In the lab, PbTe (Fm-3m) shows a bulk modulus of 38.9 GPa (6-coordinated). When rock-salt PbTe is calculated with DFT (PBE), the B0 is 39 GPa.

We ran DFT (r2SCAN) on a 2D sheet of Hf2Ti2S4TeSe3 (-1.5% uniaxial strain along the shortest lattice vector) and found that its in-plane lateral strain is 0.290 %.

When LiFeHfO4 (space group I-4m2) is calculated with DFT (r2SCAN), the magnetic moment per atom is 0.00 Bohr magnetons per atom.

We ran PBE+U on Rb3MnF5 (space group P4/mbm) and found that its ΔHf is -2.84 eV per atom.

When VSe2 (space group P-3m1) is calculated with DFT-LDA, the near-Fermi-level density of states (DOS, window half-width ≈ 0.2 eV) is 0.752 states/eV per atom, the average electron speed at the Fermi level is 3.257 10⁵ m/s and the largest single-site spin moment (m_max) is 0.001 Bohr magnetons.

We ran HSE06+D3(BJ) on Mg2CdHg3O6 (space group R3) (biaxially strained by +2% in the (0001) plane, cell otherwise fixed) and found that its calculated lowest direct band-gap energy E_dir is 0.675 eV.

We ran BLYP on FeSb (space group P63/mmc) (no spin) and found that its near-Fermi-level density of states (DOS, window half-width ≈ 0.4 eV) is 1.477 states/eV per atom and its total energy with respect to the ferromagnetically initialised solution is 210.4 meV per Fe atom.

Measurements on BaBPF10 (P-62m) find a = 10.225, c = 6.154 Å (single crystal, 200 K, single-crystal X-ray diffraction). When BaBPF10 (space group P-62m) is calculated with DFT (PBE), the length of lattice vector a is 10.58 Å, the lattice constant c is 6.249 Å, the density ρ is 3.036 g/cc and the mean distance to the closest neighbouring atom is 1.628 Å.

We ran DFT (r2SCAN) on AuSb4 (space group Ccce) (remark: doubtful) and found that its near-Fermi-level density of states (DOS, window half-width ≈ 0.2 eV) is 0.394 states/eV per atom.

We ran DFT (PBEsol) on Bi2PbHfO6 (space group R-3) (under 3 GPa) and found that its average electron effective mass is 0.71 m_e.

We ran DFT (PBE) on VBGe2 (space group R3m) and found that its length of lattice vector a is 3.464 Å, its lattice constant c is 20.14 Å, its density ρ is 4.927 g/cc and its mean distance to the closest neighbouring atom is 2.190 Å.

We ran DFT (PBEsol) on Si2CGe (space group Cm) and found that its atomic volume is 14.9 Å³/atom.

When Sn3SiGe4 (space group Cm) (biaxial ε∥ = +0.5%, (001) plane) is calculated with DFT (PBE), the atomic volume is 28.0 Å³/atom.

We ran DFT (PBEsol) on 2H delafossite AgAlO2 (biaxially strained by +1.5% in the (0001) plane, cell otherwise fixed) and found that its mean distance to the closest neighbouring atom is 1.977 Å, its shortest center-to-vertex distance in the Ag coordination polyhedron is 2.095 Å and its longest Ag–X distance (X = first-shell neighbor) is 2.095 Å.

We ran DFT (r2SCAN) on Al3As2Sb (space group P3m1) and found that its shear modulus (VRH average) is 39.74 GPa, its polycrystalline Young's modulus (Hill) is 99.65 GPa, its elastic stiffness constant C11 is 126.6 GPa, its elastic stiffness constant C12 is 39.98 GPa and its elastic stiffness constant C13 is 33.79 GPa.

When Ga2BAs3 (space group P3m1) (under 1.5 GPa) is calculated with hybrid DFT (HSE06), the calculated Eg is 0.89 eV.

When ReSb4 (space group P-1) (-1% biaxial strain in the (100) plane) is calculated with DFT (PBEsol), the length of lattice vector a is 6.367 Å, the b is 6.982 Å, the lattice constant c is 7.028 Å, the density ρ is 8.704 g/cc, the mean distance to the closest neighbouring atom is 2.640 Å and the shortest center-to-vertex distance in the Re coordination polyhedron is 2.617 Å.

We ran DFT-LDA on In2BP2Sb (space group I4mm) and found that its calculated Eg is 0.00 eV.

When GeSi3 (space group Pmc21) (+6.75% shear strain between [001] and [100]) is calculated with hybrid DFT (HSE06), the calculated lowest direct band-gap energy E_dir is 0.839 eV.

We ran DFT (PBE) on NaCs3H4 (space group Pmmm) and found that its average electron effective mass is 0.49 m_e.

When LaSi2NbO8 (space group I-4m2) (biaxial ε∥ = +2.4%, (100) plane) is calculated with DFT (PBE) (remark: doubtful), the hole effective mass (harmonic mean over directions) is 1.129 m_e.

When CoAg (space group P6_3/mmc) is calculated with PET-OMat-S (machine-learned potential) (remark: without LO-TO splitting), the top zone-centre optical mode is 215 cm⁻¹.

When Ga2TeSe (space group R3m) (biaxial ε∥ = -2.25%, (0001) plane) is calculated with MACE-MPA-0+D3(BJ) (machine-learned potential), the atomic volume is 26.2 Å³/atom.

We ran MACE-MPA-0 (machine-learned potential) on Pb3SiO8 (space group Cmmm) and found that its ΔHf is -1.35 eV per atom.